First-principles data

[HSE06] Ga2AlP3 (space group P-4m2): calculated widest gap near the Fermi level = 2.297 eV, calculated gap between filled and empty levels = 2.297 eV
[GW (G₀W₀@HSE06)] Cd₃Zn₂S₃Te₂ (space group Cm, no. 8): calculated widest gap near the Fermi level = 1.747 eV, calculated gap between filled and empty levels = 1.747 eV
[rVV10] HgC₄N₂H₄Br₂ (space group C2/m, no. 12), neutral missing N atom (VN), supercell of 26 atoms: calculated widest gap near the Fermi level = 1.484 eV, calculated gap between filled and empty levels = 0.462 eV
[HSE06] Zn₆S₃SeTe₂ (space group P1, no. 1): calculated widest gap near the Fermi level = 1.878 eV, calculated gap between filled and empty levels = 1.878 eV
[HSE06] PbCd3S4 (space group Cm), N substituting for S (next to 3 Cd), 1 in 16: calculated widest gap near the Fermi level = 1.230 eV, calculated gap between filled and empty levels = 1.230 eV, net spin moment of the cell = 1 μB, largest spin moment on one atom = 0.575 μB
[r2SCAN0] LaAgCdP2 (space group P3m1): calculated widest gap near the Fermi level = 2.172 eV, calculated gap between filled and empty levels = 2.172 eV
[LDA] GaAl₅P₃Sb₃ (space group Pmm2, no. 25), neutral missing Al atom (VAl) (next to 4 P), supercell of 24 atoms: calculated widest gap near the Fermi level = 0.555 eV, calculated gap between filled and empty levels = 0.000 eV
[HSE06] chalcostibite CuSbS₂, substitutional Cr impurity at the Cu site (CrCu), on 1 of 8 sublattice sites: calculated widest gap near the Fermi level = 0.826 eV, calculated gap between filled and empty levels = 0.826 eV, net spin moment of the cell = 5 μB, largest spin moment on one atom = 3.856 μB; vs experiment: undoped CuSbS2 (Pnma): band gap 1.5 eV
[HSE06] Ga₄Al₂PAs₅ (space group R3, no. 146), substitutional Bi impurity at the As site (BiAs) (site 2 of 3), on 1 of 20 sublattice sites: calculated widest gap near the Fermi level = 1.579 eV, calculated gap between filled and empty levels = 1.579 eV
[r2SCAN] Mg₃Ga₂O₆ (space group R3m, no. 160), neutral missing Ga atom (VGa) (5-fold site), supercell of 33 atoms: calculated widest gap near the Fermi level = 2.404 eV, calculated gap between filled and empty levels = 0.000 eV
[DD-PBE0] Ag2PbSnCl6 (space group R3): calculated widest gap near the Fermi level = 4.581 eV, calculated gap between filled and empty levels = 4.581 eV
[sX-LDA] Sr₂H₃NO₆ (space group P6̄2m, no. 189), substitutional P impurity at the N site (PN), 16.7% P doping: calculated widest gap near the Fermi level = 4.885 eV, calculated gap between filled and empty levels = 4.885 eV
[HSE06] Cu₃NbSe₃Te (space group R3m, no. 160): calculated widest gap near the Fermi level = 1.944 eV, calculated gap between filled and empty levels = 1.944 eV
[HSE06] SrZrGeO₅ (space group C2/c, no. 15): calculated widest gap near the Fermi level = 5.492 eV, calculated gap between filled and empty levels = 5.492 eV
[HSE06] NaScBi₂O₆ (space group R3, no. 146): calculated widest gap near the Fermi level = 1.923 eV, calculated gap between filled and empty levels = 1.923 eV
[r2SCAN+D3(BJ)] HfZr3S6Se2 (space group P1), neutral Li interstitial, 24-atom cell: calculated widest gap near the Fermi level = 0.759 eV, calculated gap between filled and empty levels = 0.000 eV
[DD-RSH-CAM] In3AlSe6 (space group Cm), Hg substituting for In (4-fold site), 1 in 12 (remark: doubtful: the run may have ended in a false, metastable or unconverged electronic or spin state): calculated widest gap near the Fermi level = 0.932 eV, calculated gap between filled and empty levels = 0.000 eV
[PBEsol] ScBiSb₂Se₆, neutral missing Sb atom (VSb) (6-fold site) in a sheet, supercell of 20 atoms: calculated widest gap near the Fermi level = 0.752 eV, calculated gap between filled and empty levels = 0.000 eV
[HSE06] SrFeO6I (space group P312) (remark: not the ground state; doubtful: two programs disagree under PBEsol): calculated widest gap near the Fermi level = 3.120 eV
[r2SCAN+rVV10] Pb₇S₅SeTe (space group Cm, no. 8): calculated widest gap near the Fermi level = 0.603 eV, calculated gap between filled and empty levels = 0.603 eV
[HSE06] MoO₃-II (space group P2₁/m, no. 11), substitutional Ga impurity at the Mo site (GaMo), on 1 of 8 sublattice sites: calculated widest gap near the Fermi level = 3.051 eV, calculated gap between filled and empty levels = 3.051 eV, net spin moment of the cell = 1 μB, largest spin moment on one atom = 0.370 μB; vs experiment: undoped MoO3 (Pnma): band gap 2.9 eV
[r2SCAN+rVV10] Rb₂LiCrBr₆ (space group P3̄m1, no. 164), substitutional Na impurity at the Rb site (NaRb), on 1 of 6 sublattice sites: calculated widest gap near the Fermi level = 2.080 eV, calculated gap between filled and empty levels = 2.080 eV
[r2SCAN+rVV10] HgZn2S3 (space group R3m), Al substituting for Zn (site 1 of 2), 1 in 8: calculated widest gap near the Fermi level = 0.932 eV, calculated gap between filled and empty levels = 0.000 eV
[r2SCAN] BaCuBiTe₃ (space group P1̄, no. 2), neutral Cu-on-Bi antisite defect (CuBi), supercell of 36 atoms: calculated widest gap near the Fermi level = 1.056 eV, calculated gap between filled and empty levels = 0.000 eV
[HSE06] Hf₂SnGeO₈ (space group Cmm2, no. 35): calculated widest gap near the Fermi level = 4.360 eV, calculated gap between filled and empty levels = 4.360 eV
[PBE0] monoclinic Lu2O3 (space group C2/m): calculated widest gap near the Fermi level = 6.421 eV, calculated gap between filled and empty levels = 6.421 eV; vs experiment: Lu2O3 (cubic, Ia-3): band gap 5.8 eV
[PBEsol] RbKSe₅ (space group Cm, no. 8), neutral missing K atom (VK), supercell of 28 atoms: calculated widest gap near the Fermi level = 0.705 eV, calculated gap between filled and empty levels = 0.000 eV
[HSE06] ScZnRhO₄ (space group Imma, no. 74), substitutional Ru impurity at the Rh site (RuRh), on 1 of 4 sublattice sites: calculated widest gap near the Fermi level = 2.025 eV, calculated gap between filled and empty levels = 2.025 eV, net spin moment of the cell = 1 μB, largest spin moment on one atom = 0.751 μB
[HSE06] Ag3CuIn4Te8 (space group P-4), Zn substituting for In (site 2 of 3), 1 in 8: calculated widest gap near the Fermi level = 1.027 eV, calculated gap between filled and empty levels = 0.000 eV
[HSE06] AgCl (space group R3m, no. 160), substitutional Se impurity at the Cl site (SeCl) (site 2 of 4), on 1 of 16 sublattice sites: calculated widest gap near the Fermi level = 1.687 eV, calculated gap between filled and empty levels = 0.000 eV, largest spin moment on one atom = 0.345 μB; vs experiment: undoped AgCl (Fm-3m): band gap 3.25 eV
[PBEsol] CuBiMo₂O₈ (space group P1, no. 1), neutral native Bi interstitial (Biᵢ), supercell of 36 atoms (remark: doubtful): calculated widest gap near the Fermi level = 0.712 eV
[LDA] chalcopyrite CuAlSe2 (space group I-42d), In substituting for Cu, 1 in 10: calculated widest gap near the Fermi level = 0.463 eV, calculated gap between filled and empty levels = 0.463 eV; vs experiment: undoped CuAlSe2 (I-42d): band gap 2.67 eV (direct)